Calculated properties

According to PBE+D3(BJ), Sn3Si in P3m1 (-3% biaxial strain in the (0001) plane) has a volume of 30 Å³/atom.
At the DFT (PBE) level, Sn2Ge2STe3 in Cm (+1% biaxial strain in the (010) plane) shows a volume of 29 Å³/atom.
At the DFT (PBEsol) level, ZrCo2 in Fd-3m shows an electronic DOS in a window of about ±0.2 eV centered on the Fermi energy of 1.224 states/eV per atom.
According to r2SCAN+D3(BJ), AlB3N4 in Imm2 (at 1.5 GPa) has an effective mass of electrons of 0.62 mₑ.
According to DFT (PBE), RuCoAl2 in Fm-3m has an electronic DOS in a window of about ±0.2 eV centered on the Fermi energy of 0.527 states/eV per atom and an average Fermi velocity of 4.596 10⁵ m/s.
According to DFT (PBE), an ultrathin sheet of In2TeSe (+2.25% biaxial strain in its plane) has a lowest optical phonon frequency at Γ (imaginary shown as negative) of 33.26 1/cm.
At the PBEsol+U level, Y2SrTiO6 in R32 shows an effective mass of electrons of 0.94 mₑ.
According to DFT (PBEsol), HfZr3O8 in Pmm2 has an effective mass of electrons of 0.79 mₑ.
According to WC, a sheet of CsF has a theoretical E_g of 4.5 eV.
At the TPSS level, MgScGaO4 in R3m (+4.5% uniaxial strain along [0001], other dimensions held) shows an effective mass of electrons of 0.38 mₑ.
At the DFT (r2SCAN) level, La3Co5ZrO14 in P1 shows a maximum spin magnetic moment on a single atom of 2.940 μ_B.
At the DFT (r2SCAN) level, L12 CuNi3 (at 8 GPa) (remark: doubtful) shows a magnetic moment of 0.4 μ_B/atom.
At the WC level, CdMnSSe in Cm shows a maximum spin magnetic moment on a single atom of 4.000 μ_B.
According to DFT (LDA), Al2PAs in P3m1 (+2.4% shear strain between [1-100] and [0001]) has a directional harmonic mean hole mass ⟨1/m_h*⟩⁻¹ of 0.332 mₑ, a strain energy of 1.363 meV/atom and a shear component of the stress tensor of 0.859 GPa.
At the DFT (r2SCAN) level, Hg4SeTe2S in P1 (remark: doubtful: it includes the strain energy of another functional's geometry) shows a relative energy taking the Pm atomic ordering with 46% unlike-species pairs as zero of 4.390 meV/atom.
According to r2SCAN+rVV10, NbZrN2 in P3m1 has an electronic DOS in a window of about ±0.2 eV centered on the Fermi energy of 0.654 states/eV per atom and an average Fermi velocity of 3.046 10⁵ m/s.
According to PET-OMat-S+D3(BJ) (machine-learned potential), TiO2 in P42/nmc has a lowest optical phonon frequency at Γ (imaginary shown as negative) of -92.55 1/cm.
At the PBEsol+D3(BJ) level, BeBr2 in Ibam shows a theoretical direct gap E_g,dir of 5.385 eV.
According to DFT (PBEsol), YSc2Ga2N5 in I4mm (remark: doubtful: the gap is so narrow that the bands may be crossed or inverted) has a theoretical E_g of 0.1 eV.
At the DFT (PBEsol) level, ZnCr2O4 in Fd-3m (-2.4% biaxial strain in the (001) plane) (remark: not the ground state) shows a volume of 10 Å³/atom. In the lab, unstrained ZnCr2O4 (Fd-3m) shows a volume of 10.32 Å³/atom (298 K, diffraction).
At the DFT (r2SCAN) level, W6Mo in R-3 (+1.5% biaxial strain in the (0001) plane) shows a volume of 16 Å³/atom.
At the SevenNet-l3i5 (machine-learned potential) level, Ag2Cu3Se4 in P-43m shows a lowest optical phonon frequency at Γ (imaginary shown as negative) of -41.27 1/cm.
According to mBJ, Pb3Zr2O7 in I4/mmm (at 12 GPa) has a theoretical E_g of 3.1 eV.
At the PBE0@PBE level, 2H-SiC (+1.5% biaxial strain in the (0001) plane) shows a theoretical E_g of 4.0 eV. In the lab, unstrained SiC (2H, P63mc) shows a band gap of 3.2 eV.
At the PET-OMAD-S+D3(BJ) (machine-learned potential) level, SnSi4C5 in R3m (+3% biaxial strain in the (0001) plane) shows a volume of 12 Å³/atom.
According to DFT (PBE), AlGaAs2 in P3m1 (on the lattice of AlGaP2) has a low-frequency dielectric constant of 12.
According to PET-MAD-S 1.6+D3(BJ) (machine-learned potential), cubic Mg2Si has an aggregate compressional wave velocity V_P of 8.011 km s⁻¹, a transverse wave speed c_T in a polycrystalline solid of 5.015 km s⁻¹ and a Debye temperature derived from elastic moduli of 598.4 K. Experiment gives Mg2Si (Fm-3m) a Debye temperature of 570 K (from elastic constants, resonant ultrasound).
At the DFT (LDA) level, marcasite-type RuSb2 in Pnnm shows a polycrystalline shear modulus in the Voigt-Reuss-Hill approximation of 85.64 GPa, a VRH Young's modulus of 211.0 GPa, a ν_VRH of 0.232, an aggregate compressional wave velocity V_P of 5.208 km s⁻¹, a transverse wave speed c_T in a polycrystalline solid of 3.077 km s⁻¹ and a Debye temperature derived from elastic moduli of 367.4 K. In the lab, it shows a Debye temperature of 359 K (single crystal, calorimetric, specific heat).
According to hybrid DFT (HSE06), TaNbO5 in Pm has a theoretical direct gap E_g,dir of 3.775 eV.
At the MACE-MPA-0 (machine-learned potential) level, Pb3Ti2SnO9 in Cm (-2% uniaxial strain along [001]) shows a volume of 15 Å³/atom.
According to WC, an ultrathin sheet of FePTe3 (+4% uniaxial strain in its plane, at right angles to a shortest lattice vector, other dimensions held) has a theoretical E_g of 0.0 eV.
According to MACE-MPA-0 (machine-learned potential), MgTaO3 in Pm-3m has a B_0 of 206 GPa.